First-principles data

Formula  Symmetry  System  Theory  Remark  Result  experimental value
HgIn2O4  No. 227  -  MACE-MPA-0 (machine-learned potential)  -  average volume per atom 14.9 Å^3/atom  -
Be3Cd3SeTe5  No. 156  -  PBEsol  -  average volume per atom 26.9 Å^3/atom  -
In5AlN4P2  No. 156  -  OFR2  doubtful: it includes the strain energy of another functional's geometry  enthalpy of formation -0.18 eV per atom  -
C28H24N2O4S4  No. 2  at p = 2 GPa  PBEsol+D3(BJ)  doubtful  directionally averaged hole effective mass (harmonic mean) 9.001 mₑ  -
AlPd3  Pm-3m  -  r²SCAN  doubtful: it includes the strain energy of another functional's geometry  enthalpy of formation -0.61 eV per atom  -
Mo2AuSe4  Fd-3m  -  r2SCAN+rVV10  not the ground state  enthalpy of formation -0.27 eV per atom  -
MgV2Se4  No. 12  -  PET-OMat-S (machine-learned potential)  -  enthalpy of formation -0.84 eV per atom  -
sodium phosphide  No. 221  -  r²SCAN  -  enthalpy of formation -0.32 eV per atom  Na3P (Na3As type, P63/mmc): formation enthalpy -32 kcal/mol, or -0.347 eV/atom
WC-type tantalum monocarbide  -  -  TPSS  -  average volume per atom 11.6 Å^3/atom  TaC (Fm-3m): volume 11.04 Å³/atom (diffraction)
Co2NbGe2  I4/mmm  -  HSE06  -  computed Eg 0.00 eV  -
Hf3Pt  Pm-3n  -  LDA  doubtful: it includes the strain energy of another functional's geometry  enthalpy of formation -0.54 eV per atom  -
BaHfAsPO8  No. 8  +2.4% (100) biaxial strain  mBJ  doubtful  electron effective mass 1.35 mₑ  -